Simulation summary

According to r²SCAN, the ilmenite-type zinc tin trioxide (0001) surface in R-3, #148 (18.7 Å film) has a calculated minimum direct energy gap of 2.407 eV. As measured, bulk ZnSnO3 (R-3) has an optical gap of 3.7 eV (at an unstated temperature, by optical absorption).

According to PET-OMat-S (machine-learned potential), Ba substituting for La in La2Ru3Co in R-3m (1 in 8) has an energy of substitution of 2.1 eV.

At the HSE level, Mg2NiCu intermetallic in Fm-3m, #225 shows a density of states within about 0.2 eV of the Fermi energy of 0.317 states/eV per atom and a mean magnitude of the group velocity on the Fermi surface of 10.61 10⁵ m/s.

According to rev-vdW-DF2, MoNi3 intermetallic in Pm-3n, #223 has a calculated occupied-unoccupied gap of 0.000 eV.

At the SG4 level, a Zn atom occupying a Mg lattice site in Mg2LaInSi (magnesium lanthanum indium silicide) in I4mm, #107 (1 in 10) shows a density of states within about 0.4 eV of the Fermi energy of 0.479 states/eV per atom.

According to r²SCAN, the (100) surface of Ir3RhAl4 intermetallic in I4/mmm, #139 (4.2 Å film) has a mean NN distance of 2.555 Å, a geometric slab thickness excluding atomic radii of 2.180 Å and a minimum nearest-neighbour distance of 2.549 Å.

According to rev-vdW-DF2, the (101) surface of SrCa2Au3 intermetallic in P4/mmm, #123 (3.4 Å film) has a density of states within about 0.2 eV of the Fermi energy of 0.708 states/eV per atom.

At the r²SCAN level, MoCo3Ni4 intermetallic in I4/mmm, #139 shows an enthalpy of formation of 0.0 eV atom⁻¹.

According to r²SCAN, Zr5NO2 in C2/c, #15 has an atomic volume of 15 Å^3/atom.

According to r²SCAN-L, Sr3AsBi in Pmmn, #59 has a directional harmonic mean hole mass ⟨1/m_h*⟩⁻¹ of 0.881 m₀.

At the r²SCAN level, SrZnRhSn2 intermetallic in P4/nmm, #129 shows an enthalpy of formation of -0.6 eV atom⁻¹.

According to r²SCAN+D3(BJ), Ga2SbP in Pmc21, #26 has a calculated band-gap energy of 0.5 eV.